Computed values

Crystal & Symmetry & System & Theory & Remark & Result & experiment \\
\hline
BrHSTl2(100) & P21/m, No. 11 & film 18.0 angstroms in thickness & N12 & - & electron affinity χ 2.69 eV & - \\
ScNiGe & Pnma & (010) surface, 4.0 Å film & DFT-PBEsol & - & density of states within about 0.2 eV of the Fermi energy 0.431 states/eV per atom & - \\
Cd3Mg2S3Se2(100) & Imm2, No. 44 & film 4.2 angstroms in thickness & DFT-HSE06 & - & valence band maximum below the vacuum level 6.36 eV & - \\
MgTe3Zn2 & Cmc21, No. 36 & - & DFT-HSE06 & - & length of lattice vector a 4.405 Å; b-axis length 23.03 Å; c-axis lattice parameter 7.235 Å; ρ_calc 4.867 g cm⁻³; mean nearest-neighbor separation 2.682 Å; closest atom–atom distance 2.661 Å & - \\
Al3As3Ga5P5 & P1, No. 1 & neutral missing gallium atom (site 3 of 5), 32-atom supercell, referenced to the pure elements & MS-PBEl & doubtful: it includes the strain energy of another functional's geometry & formation energy 2.54 eV & - \\
As2BaLi4 & R-3m, No. 166 & silicon-on-arsenic substitution, 1 out of 14 & DFT-HSE06 & - & calculated widest gap in the density of states around EF 0.732 eV; calculated gap between the highest occupied and lowest unoccupied levels 0.000 eV; total magnetic moment per cell 1 μB; largest local spin magnetic moment μ_spin 0.286 μB & - \\
CdHf2MgPt3 & Pm, No. 6 & - & PET-MAD-S 1.6 (machine-learned potential) & - & compression modulus 130 GPa & - \\
As4Si2Sn & P-42m, No. 111 & neutral silicon self-interstitial, 28-atom supercell, referenced to the pure elements & DFT (LDA) & doubtful: it includes the strain energy of another functional's geometry & formation energy 1.63 eV & - \\
V3Mo & Fm-3m & (110) surface, 6.4 Å film & HISS & doubtful: it includes the strain energy of another functional's geometry & surface formation energy 2.98 J m⁻² & - \\
Al3As4Ga5Sb4 & Cm, No. 8 & tin-on-antimony substitution (site 1 of 4), 1 out of 8 & DFT (LDA) & doubtful & total magnetic moment per cell 0.000 μB; largest local spin magnetic moment μ_spin 0.000 μB & - \\
Te4VZr & P2/m, No. 10 & atomically thin sheet, 1 layer thick & rVV10 & - & cleavage energy Ecl 0.48 J m⁻² & - \\
Ag2HgI4 & I-4 & neutral Hg vacancy, 35-atom cell & DFT-HSE06 & - & calculated widest gap in the density of states around EF 2.020 eV & Ag2HgI4 (I-4): band gap 2.45 eV (nanostructure, diffuse reflectance) \\
Al6CuPt3(11-20) & P3m1, No. 156 & film 4.2 angstroms in thickness & r2SCAN+SOC & - & calculated band gap 0.00 eV & - \\
Al8As3Sb5 & Pm, No. 6 & phosphorus-on-antimony substitution (site 2 of 4), 1 out of 20 & DFT-HSE06 & - & length of lattice vector a 5.954 Å; b-axis length 8.435 Å; c-axis lattice parameter 8.439 Å; doped-site bond distance d_avg, averaged over the 4 nearest neighbours 2.433 Å; relative change in volume per atom -1.089 % & - \\
Cd2Mg2S3Se(010) & Cm, No. 8 & film 4.1 angstroms in thickness & DFT-HSE06 & - & calculated minimum direct band gap 3.738 eV & - \\
AsPd2SnSr & P4/nmm, No. 129 & - & DFT (LDA) & - & density of states within about 0.4 eV of the Fermi energy 0.477 states/eV per atom & - \\
alpha-O2Pb & Pbcn, No. 60 & - & DFT-r2SCAN & - & Voigt–Reuss–Hill shear modulus 45.57 GPa; Hill-averaged Young's modulus 121.9 GPa; ν_VRH 0.337; longitudinal wave velocity of the polycrystalline aggregate 4.394 km/s; shear sound speed (polycrystalline) 2.178 km/s; θD from elastic constants 303.5 K & - \\
Sr4Mg5La & P4/mmm & (110) surface, 11.5 Å film & DFT-HSE06 & - & work function φ 2.80 eV & - \\
Ba2Cu2S5Th(010) & C2/m, No. 12 & film 4.1 angstroms in thickness & DFT-HSE06 & - & electron affinity χ 2.00 eV & - \\
Hf2Se6Ti & P-31m, No. 162 & atomically thin sheet, 4L & rVV10 & - & cleavage energy Ecl 0.42 J m⁻² & - \\
CaCu2SiS4 & I-42m & Co substituting for Cu, 1 in 8 & PBEsol+DMFT & - & maximum dynamically screened moment of a d shell in the paramagnetic state 1.876 μB; largest instantaneous d-electron local moment 1.958 μB & - \\
InNi2Y & P63/mmc, No. 194 & - & DFT-HSE06 & - & calculated band gap 0.00 eV & - \\
ScTi2PtN & I4/mcm & neutral Sc vacancy, 30-atom cell, from the pure elements & DFT-PBEsol & - & formation energy 4.09 eV & - \\
AsGa6In2PSb6 & Imm2, No. 44 & - & PET-OMAD-S (machine-learned potential) & - & longitudinal wave velocity of the polycrystalline aggregate 3.925 km/s; shear sound speed (polycrystalline) 2.155 km/s; θD from elastic constants 235.5 K & - \\
La3NiPt2Sn2Zn(010) & Amm2, No. 38 & film 19.4 angstroms in thickness & r2SCAN+rVV10 & - & density of states within about 0.2 eV of the Fermi energy 0.628 states/eV per atom & - \\
Al3Sc5(100) & I4/mmm, No. 139 & film 10.9 angstroms in thickness & DFT-HSE06 & - & work function φ 3.53 eV & - \\
NbPtSi2 & P4/nmm, No. 129 & - & DFT-r2SCAN & - & density of states within about 0.4 eV of the Fermi energy 0.437 states/eV per atom & - \\
MnPtSe4 & C2/m, No. 12 & atomically thin sheet, 1 layer thick & TM & not the ground state & valence band maximum below the vacuum level 5.35 eV & - \\
AlAu(001) & P4/nmm, No. 129 & film 21.0 angstroms in thickness & DFT-r2SCAN & - & surface formation energy 0.97 J m⁻² & - \\
Al3As3InSb & P1, No. 1 & - & DFT-r2SCAN & - & directionally averaged hole effective mass (harmonic mean) 0.219 m_e; mixing energy relative to InAl3Sb4 and InAl3As4 in the Cm structure 22.55 meV per atom & - \\
S3Zr2 & C2/m, No. 12 & neutral missing sulfur atom (site 2 of 2), 30-atom host supercell & TM & - & density of states within about 0.4 eV of the Fermi energy 0.403 states/eV per atom & - \\
B2KO6Sb & R-3, No. 148 & neutral oxygen self-interstitial, 40-atom host supercell & DFT-HSE06 & - & calculated widest gap in the density of states around EF 5.326 eV; calculated gap between the highest occupied and lowest unoccupied levels 5.326 eV & - \\